WTaSe₄ (C2/m), nanosheet, 2L; DFT-LDA; near-Fermi-level density of states (DOS, window half-width ≈ 0.2 eV): 0.539 states/eV per atom
Hf₄CN₃ (Pm3̄m); GGA-PBEsol; near-Fermi-level density of states (DOS, window half-width ≈ 0.4 eV): 0.276 states/eV per atom
ordered GeSb₂S₁.₅Te₂.₅ (Pm); rev-vdW-DF2; volume per atom: 28.3 A^3/atom
ordered Mg₀.₅Zn₀.₅Se (R3m); GGA-PBEsol; Voigt–Reuss–Hill shear modulus: 19.94 GPa; aggregate Young's modulus Y (VRH): 53.41 GPa; elastic stiffness coefficient c11: 87.79 GPa; elastic stiffness coefficient c12: 40.85 GPa
MgSiN₂ (magnesium silicon nitride) (R3̄m), Au-for-Mg substitution, 1-in-7 replacement; r2SCAN+D4; calculated widest gap in the density of states around EF: 2.917 eV; calculated energy gap between occupied and unoccupied states: 0.000 eV; vs expt.: undoped MgSiN2 (wurtzite-type superstructure, orthorhombic, Pna21): band gap = 5.6 eV (powder, X-ray absorption and emission spectroscopy)
rock-salt barium selenide, (001) surface, thickness t = 6.6 Å; GGA-PBEsol; mean distance to the closest neighbouring atom: 3.177 angstrom; geometric slab thickness excluding atomic radii: 3.201 angstrom; minimum atomic pair distance r_min: 3.177 angstrom
RhRu (R3̄m), (112̄0) surface, thickness t = 6.7 Å; PW91; near-Fermi-level density of states (DOS, window half-width ≈ 0.2 eV): 1.508 states/eV per atom
RbLaCl4 (R-3m), (11-20) surface, 7.6 Å film; PBE0@PBE (remark: doubtful); calculated minimum direct band gap: 8.381 eV
ordered Cs₀.₅K₀.₅Br (P3̄m1), (112̄0) surface, thickness t = 4.7 Å; HSE06@PBE; calculated Eg: 5.45 eV
BaNCSCl (P2₁/m), neutral S vacancy, 30-atom simulation cell; GGA-PBEsol; calculated widest gap in the density of states around EF: 4.120 eV; calculated energy gap between occupied and unoccupied states: 4.120 eV
WAu (Pm-3m); GGA-PBE (remark: doubtful); mass density: 18.73 g/cc
BeGeAs₂ (R3m), (112̄0) surface, thickness t = 7.6 Å; rev-vdW-DF2; electron affinity: 4.89 eV
Al3GaN4 (Pm-3m), O substituting for N (next to 6 Al), 1 in 16; SevenNet-l3i5+D3(BJ) (machine-learned potential); substitution energy: -1.19 eV
MoW₂S₆ (Cm), nanosheet, 1L nanosheet; PBE+D3(BJ); formation energy from the elements: -0.87 eV per atom
Heusler Co₂MnSi, (110) surface, thickness t = 7.8 Å; DFT-LDA; largest on-site spin moment: 2.996 Bohr magnetons
Pd₂Rh (P3̄m1), (0001) surface, thickness t = 6.7 Å; GGA-PBEsol; WF: 5.22 eV
ordered Hf₀.₅Ti₁.₅CN (Pmm2); DFT-LDA; near-Fermi-level density of states (DOS, window half-width ≈ 0.4 eV): 0.267 states/eV per atom
Li3PSe4 (I-42m); DFT-LDA; volume per atom: 21.4 A^3/atom
TaRu3 (Pm-3m); PET-OMAD-S (machine-learned potential); formation energy from the elements: -0.20 eV per atom
LiNbO₃ (lithium niobate) (C2/c), (001) surface, thickness t = 19.6 Å; GGA-PBEsol; ionization energy: 6.26 eV
Ni2Cu3 (R-3m), (10-11) surface, 8.6 Å film; r2SCAN meta-GGA (remark: doubtful: it includes the strain energy of another functional's geometry); γ_surf: 2.21 J/m²
2H-WSSe, nanosheet, 3L; DFT-LDA; electron band mass: 0.57 m_0
marcasite iron ditelluride (Pnnm), (010) surface, thickness t = 6.3 Å; RPBE (remark: doubtful); WF: 4.66 eV
CrSBr (chromium sulfide bromide) (Pmmn); GGA-PBE; largest on-site spin moment: 2.801 Bohr magnetons; vs expt.: ordered moment = 3.09 μB (orthorhombic FeOCl-type, for Cr, 1.8 K, neutron powder diffraction)
Ti3NbC2 (Imm2), neutral Nb vacancy, 24-atom cell, from the pure elements; revPBE (remark: doubtful: it includes the strain energy of another functional's geometry); formation energy: 4.24 eV
Sr3P4 (P1), neutral Sr vacancy (site 2 of 2), 28-atom cell, P-rich; DFT-LDA (remark: doubtful: it includes the strain energy of another functional's geometry); formation energy: 2.17 eV
Ga₃P₂As (P3m1), (112̄0) surface, thickness t = 7.9 Å; rSCAN; electron affinity: 4.09 eV
TaNbCN (R3m), (11-20) surface, 6.3 Å film; GGA-PBEsol; WF: 3.95 eV
NiCo₃Si₈ (I4/mmm), Cu-for-Ni substitution, 1-in-4 replacement; SevenNet-0 (machine-learned potential); substitution energy: 1.33 eV
ZrHf₂Se₆ (C2/m), nanosheet, 1L nanosheet; PET-MAD-S 1.6+D3(BJ) (machine-learned potential); cleaving energy: 0.34 J/m²
ordered CoNiSi₀.₅Ge₀.₅ (Pm), neutral Ni vacancy (next to 5 Co, 3 Ge, 3 Ni and 2 Si), 24-atom simulation cell; r2SCAN meta-GGA; near-Fermi-level density of states (DOS, window half-width ≈ 0.4 eV): 0.548 states/eV per atom; spin polarisation in the vicinity of the Fermi level: -31.19 %; net spin magnetic moment per cell: 7.668 Bohr magnetons; largest on-site spin moment: 1.320 Bohr magnetons
InScSiGeO₇ (P1); GGA-PBE; Voigt–Reuss–Hill shear modulus: 53.98 GPa; aggregate Young's modulus Y (VRH): 143.3 GPa; maximum phonon frequency at Γ (simulation cell): 1031 1/cm; energy relative to the composition-weighted average of ScInSi₂O₇ and ScInGe₂O₇ in their C2 forms: 5.623 meV per atom